Computed values

## Lu$_{2}$Pd$_{2}$Pb(100) (P4/mbm, No. 127), 7.7 Å thick film
PET-OMat-S (machine-learned potential) results
surface energy per unit area: 0.96 J m-2

## ScAlAs$_{2}$ (R$\bar{3}$m, No. 166)
PBE results
density of states N(E) averaged over approximately E$_{F}$ ± 0.2 eV: 0.193 states/eV per atom
⟨v$_{F}$⟩: 4.766 10⁵ m/s

## ordered Sn$_{0.2}$Ge$_{0.8}$S$_{0.2}$Te$_{0.8}$(010) (Cm, No. 8), 6.3 Å thick film
WC results
electron affinity: 4.27 eV

## AgCu$_{3}$O$_{2}$ (R$\bar{3}$m, No. 166), neutral Ag vacancy (V$_{Ag}$), supercell size: 24 atoms
r²SCAN results
max. displacement of host atoms: 0.209 Å

## L10 NiFe (P4/mmm), (110) surface, 7.0 Å film
PBE results
density of states N(E) averaged over approximately E$_{F}$ ± 0.2 eV: 1.012 states/eV per atom
spin polarization near E$_{F}$: -70.45 %
maximum local spin moment: 3.114 μB

## ZrB$_{12}$ (Fm$\bar{3}$m, No. 225)
r²SCAN results
remark: doubtful: it includes the strain energy of another functional's geometry
formation energy: -0.23 eV per atom

## MgZn$_{2}$S$_{3}$ (P3m1, No. 156), neutral Zn vacancy (V$_{Zn}$) (site 2 of 2), supercell size: 24 atoms
r2SCAN+D3(BJ) results
maximum local spin moment: 0.262 μB

## MoSeTe (P-3m1), sheet, 1 layer
PBE+D3(BJ) results
formation energy: -0.33 eV per atom

## CuAuSn (I4/mmm), (001) surface, 12.8 Å film
revPBE results
remark: doubtful: it includes the strain energy of another functional's geometry
surface energy per unit area: 0.45 J m-2

## Fe$_{3}$Rh$_{3}$SiGe$_{2}$ (P$\bar{6}$, No. 174)
r²SCAN results
magnetic moment per atom: 0.99 μB/atom

## KNi$_{2}$Se$_{2}$ (I4/mmm, No. 139)
PET-MAD-S 1.6 (machine-learned potential) results
mean atomic volume: 20.0 A^3/atom
experiment: volume 20.49 Å³/atom (diffraction)

## ordered Mg$_{0.8}$Zn$_{0.2}$O (R$\bar{3}$m, No. 166), neutral Zn vacancy (V$_{Zn}$), 40 atoms per supercell, pure elements as reference
LDA results
remark: doubtful: it includes the strain energy of another functional's geometry
ΔE$_{f}$: 6.41 eV

## RuCuAl$_{4}$ (R$\bar{3}$m, No. 166)
PBE results
unit cell dimension a: 4.118 Å
lattice parameter c: 20.43 Å

## ordered In$_{0.75}$Ga$_{0.25}$S (P3m1, No. 156), Cd substitutional on In (Cd$_{In}$) (site 1 of 3), substitution level 1/12
PBE+D3(BJ) results
remark: doubtful
energy of substitution: 0.95 eV

## CaAs$_{2}$O$_{6}$ (P$\bar{3}$1m, No. 162)
r2SCAN+D3(BJ) results
formation energy: -2.02 eV per atom

## alpha-ThSi2-type SrSi$_{2}$(110), 4.7 Å thick film
r2SCAN+D4 results
vacuum work function: 2.90 eV

## Co4Cu3Al7 (P3m1), Cd substituting for Cu (next to 3 Al and 9 Cu), 11.1% Cd
PBE results
density of states N(E) averaged over approximately E$_{F}$ ± 0.4 eV: 0.645 states/eV per atom
spin polarization near E$_{F}$: -33.24 %
net spin magnetisation per cell: 9.425 μB
maximum local spin moment: 1.532 μB

## ordered Ga$_{0.5}$Al$_{0.5}$As$_{0.5}$Sb$_{0.5}$(11$\bar{2}$0) (P3m1, No. 156), 6.3 Å thick film
r²SCAN results
surface energy per unit area: 0.61 J m-2

## HfTi$_{2}$SnO$_{8}$ (P3m1, No. 156)
PBEsol results
formation energy: -2.61 eV per atom

## PbTiCl$_{6}$ (R3, No. 146), isolated sheet, 2-layer slab
LDA results
remark: doubtful: the cells may differ in a second way, such as a distortion that only some of them made, so their differences needn't come from the stated change
electron affinity: 5.85 eV

## B33 ZrNi (Cmcm), (010) surface, 4.9 Å film
r²SCAN results
average nearest-neighbour interatomic distance: 2.604 Å
vertical distance between the film's topmost and bottommost nuclei: 2.642 Å
smallest interatomic separation: 2.552 Å

## ordered YSc$_{0.5}$Ga$_{0.5}$N$_{2}$(11$\bar{2}$0) (R3m, No. 160), 4.9 Å thick film
PBE results
ionization potential: 3.27 eV

## ordered In$_{0.5}$Ga$_{0.5}$As$_{0.5}$Sb$_{0.5}$ (R3m, No. 160), Cd substitutional on In (Cd$_{In}$), substitution level 1/7
SevenNet-0 (machine-learned potential) results
energy of substitution: 0.15 eV

## SiGe$_{2}$N$_{4}$ (I$\bar{4}$2d, No. 122), Sb substitutional on Ge (Sb$_{Ge}$), substitution level 1/8
SevenNet-l3i5+D3(BJ) (machine-learned potential) results
energy of substitution: 2.52 eV

## AsSbSe$_{2}$Te (R3m, No. 160), isolated sheet, 2-layer slab
PBE+D3(BJ) results
average nearest-neighbour interatomic distance: 2.776 Å
vertical distance between the top and bottom atoms: 16.32 Å
average layer-to-layer distance: 9.386 Å

## NbMoSSe$_{3}$ (P3m1, No. 156), neutral Nb vacancy (V$_{Nb}$), 24 atoms per supercell, pure elements as reference
PBE+D3(BJ) results
ΔE$_{f}$: 4.81 eV

## Ca$_{2}$MgPtPd(100) (Imm2, No. 44), 4.3 Å thick film
PBE results
vacuum work function: 3.22 eV

## Mg$_{2}$SnBr$_{6}$ (C2/m, No. 12), isolated sheet, 1 monolayer
PBE+D3(BJ) results
cleavage energy: 0.19 J m-2

## ordered Sn$_{0.6}$Si$_{0.1}$Ge$_{0.3}$ (Pm, No. 6)
PET-OMat-S (machine-learned potential) results
mean atomic volume: 30.9 A^3/atom

## SrZn$_{2}$N$_{2}$(11$\bar{2}$0) (P$\bar{3}$m1, No. 164), 5.4 Å thick film
PBE results
surface energy per unit area: 1.05 J m-2

## PdNiZn$_{2}$ (Pmmm, No. 47), Au substitutional on Pd (Au$_{Pd}$), substitution level 1/8
PBE results
unit cell dimension a: 2.823 Å
cell parameter along the b axis: 3.362 Å
lattice parameter c: 5.643 Å
average nearest-neighbor distance at the 12-coordinate dopant site: 2.737 Å
volume change per atom: 0.808 %

## 6R-CaSi$_{2}$ (R$\bar{3}$m, No. 166)
r²SCAN results
density of states N(E) averaged over approximately E$_{F}$ ± 0.2 eV: 0.150 states/eV per atom